compound & space group & system & experiment & theory & remark & volume [Å³ per atom] \\
\hline
Ta$_{2}$NbN$_{3}$ & P-62m & - & - & revPBE & - & 11.7 \\
Ga2In3P5 & Imm2 & - & - & MACE-MPA-0 (machine-learned potential) & - & 24.3 \\
Zn5S3Se2 & R3m & - & - & PET-MAD-S 1.6 (machine-learned potential) & - & 20.8 \\
wurtzite InP & P6$_{3}$mc & (0001) biaxial strain, ε = +2% & unstrained InP (F-43m): volume 25.03 Å³/atom (diffraction) & WC & - & 26.3 \\
scheelite-type AgTcO4 & I41/a & at 3 GPa & AgTcO4 (I41/a) at ambient pressure: volume 13.84 Å³/atom (100 K, diffraction) & PET-OMat-S (machine-learned potential) & - & 13.5 \\
TaP & P-62m & - & - & SevenNet-0 (machine-learned potential) & doubtful: it relaxed to a cell whose proportions differ from the given one's by over 8% & 17.2 \\
Zr$_{4}$Co$_{7}$Ge$_{6}$ & Im-3m & uniaxial strain ε = +1% along [110] & - & DFT-PBE & - & 14.5 \\
TiVO$_{4}$ & P2$_{1}$/c & (001) biaxial strain, ε = +1% & - & DFT (LDA) & - & 9.9 \\